First-principles data

- AlB₇N₈ (Amm2, #38): DFT (PBE) calculated min. direct gap 3.064 eV
- AlBN₂ (R3m, #160), 2.5 GPa: rev-vdW-DF2 calculated min. direct gap 4.059 eV
- CsRbSnBr₂Cl₄ (I4̄m2, #119), [100]–[001] shear strain: +3%: HSE06@PBE calculated min. direct gap 3.176 eV
- β-silicon nitride (P6₃/m, #176): HSEsol calculated min. direct gap 5.836 eV; vs experimental value: Si3N4 (Fd-3m): band gap 5.05 eV
- SnSi₄C₅ (P3m1, #156): GW (G0W0@PBE) calculated min. direct gap 3.026 eV
- antifluorite lithium oxide, biaxial ε_∥ = +2%, (111) plane: GW (G0W0@PBE) calculated min. direct gap 7.618 eV
- rock-salt CaS (Fm-3m), at 1 GPa: HSE06@PBE calculated min. direct gap 4.451 eV; vs experimental value: CaS (NaCl structure, Fm-3m) at ambient pressure: smallest direct gap 5.34 eV (2 K, at X)
- NaBaCeAsO₆ (F4̄3m, #216): PBE0 calculated min. direct gap 4.422 eV
- Ca₂SnGeF₈ (P4mm, #99), 2 GPa: HSE06 hybrid DFT calculated min. direct gap 4.662 eV
- BeCd₂ZnSe₄ (Pmm2, #25): HSE06@PBE calculated min. direct gap 2.093 eV
- cubic strontium titanate (Pm3̄m, #221), +2.25% [111] uniaxial strain, lateral dimensions fixed: WC calculated min. direct gap 2.056 eV; vs experimental value: unstrained SrTiO3 (Pm-3m): smallest direct gap 3.85 eV (spectroscopic ellipsometry at room temperature)
- YSc₂N₃ (I4/mmm, #139), biaxial ε_∥ = +2.4%, (001) plane: HSEsol calculated min. direct gap 1.347 eV
- Ba₂TiSnO₆ (Fm3̄m, #225), 6 GPa: HSE06 hybrid DFT calculated min. direct gap 4.847 eV
- NaI (Fm-3m), +2.4% biaxial strain in the (110) plane: GW (G0W0@LDA) calculated min. direct gap 5.489 eV; vs experimental value: unstrained NaI (rock salt, Fm-3m): band gap 5.9 eV (mostly low-temperature values)
- K₂TaNbO₆ (P4mm, #99): DFT (PBE) calculated min. direct gap 2.399 eV
- CsCl-type CsBr (Pm-3m): DFT (PBEsol) calculated min. direct gap 4.425 eV; vs experimental value: band gap 7.3 eV (CsCl type, mostly low-temperature values)
- CaMgFeH₆ (F4̄3m, #216): WC calculated min. direct gap 1.561 eV
- SrBa₂F₆ (P3̄m1, #164): HSE06@PBE calculated min. direct gap 8.946 eV
- fluorite calcium fluoride, uniaxial [110] strain of +0.75%: PBE+D3(BJ) calculated min. direct gap 7.478 eV; vs experimental value: unstrained CaF2 (Fm-3m): smallest direct gap 12.1 eV (far-UV reflectance)
- SnGeSe2 (R3m): rev-vdW-DF2 calculated min. direct gap 0.319 eV
- BaZnO2 (P3m1), at 0.5 GPa: HSE06@PBE calculated min. direct gap 2.705 eV
- La₂Zn₃Sb₄ (P4̄3m, #215), 1 GPa: DFT-LDA calculated min. direct gap 0.748 eV
- BaCa2S3 (P-3m1), on the lattice of BaSr2S3: PBE0@PBE calculated min. direct gap 4.552 eV
- Sr₂HfSnO₆ (P4/mmm, #123), 12 GPa: HSEsol calculated min. direct gap 6.423 eV